First-principles data

We ran PBEsol on Pb$_{3}$TaSn$_{2}$O$_{9}$ (space group #164) and found that its near-Fermi-level density of states (DOS, window half-width ≈ 0.4 eV) is 0.245 states/eV per atom. We ran PBEsol on VRh (space group #123) and found that its V/N is 13.2 Å³/atom. When it is measured, the volume is 13.58 Å³/atom (diffraction). We ran r²SCAN on Sr$_{2}$AuZn (space group #11) (-0.75% biaxial strain in the (001) plane) and found that its lattice parameter a is 6.249 Å, its b-axis length is 4.487 Å, its cell parameter along the c axis is 9.067 Å, its calculated density is 6.020 g/cc, its mean nearest-neighbour (NN) spacing is 2.984 Å and its shortest Zn–neighbor distance in the first coordination shell is 2.664 Å. When BaTiP$_{2}$ (space group #166) is calculated with WC (remark: doubtful: it includes the strain energy of another functional's geometry), the E$_{f}$ is -0.96 eV atom⁻¹. When FeB-type TiB (+1.5% uniaxial strain along [100]) is calculated with PBEsol, the near-Fermi-level density of states (DOS, window half-width ≈ 0.2 eV) is 0.497 states/eV per atom, the energy relative to the unstrained structure is 2.787 meV atom⁻¹ and the uniaxial stress (+ tensile, − compressive) is 5.780 GPa. We ran RPA@r2SCAN on TaCu$_{2}$ (space group #71) and found that its E$_{f}$ is 0.17 eV atom⁻¹. We ran r²SCAN on wadsleyite (Mg$_{2}$SiO$_{4}$) (space group #74) (+1.2% biaxial strain in the (001) plane) and found that its lattice parameter a is 5.763 Å, its b-axis length is 11.56 Å, its cell parameter along the c axis is 8.161 Å, its calculated density is 3.437 g/cc, its mean nearest-neighbour (NN) spacing is 1.787 Å and its shortest Si–neighbor distance in the first coordination shell is 1.641 Å. As measured, Mg2SiO4 (Imma) has a = 5.694, b = 11.46, c = 8.256 Å (diffraction, on the paper's own axes). As measured, Mg2SiO4 (wadsleyite (β spinel), Imma) has a density of 3473 kg/m³ (290 K, high-pressure phase, value at zero pressure). We ran revTPSS on 4H hexagonal Ag (-3% uniaxial strain along [0001]) (remark: doubtful: the k-mesh, or the interpolation on it, may be too coarse) and found that its energy relative to the unstrained structure is 7.993 meV atom⁻¹ and its uniaxial stress (+ tensile, − compressive) is -4.357 GPa. When Y$_{3}$Sc$_{3}$C$_{2}$ (space group #12) (C2/m order with 61% unlike pairs) is calculated with HSE06, the calculated band-gap energy is 0.00 eV. When La$_{2}$Cu$_{3}$ZnSn$_{4}$ (space group #115) (+0.75% biaxial strain in the (001) plane) is calculated with r²SCAN, the V/N is 22.0 Å³/atom. When Li$_{2}$MgI$_{4}$ (space group #2) is calculated with r²SCAN, the E$_{f}$ is -1.42 eV atom⁻¹. We ran PBEsol on GeSi6C (space group Amm2) and found that its reflectivity R(λ = 589 nm) is 38.79 %, its RI at 589 nm is 4.244, its extinction coefficient at 589 nm is 0.485, its RI at 193 nm is 1.094 and its extinction coefficient at 193 nm is 2.826.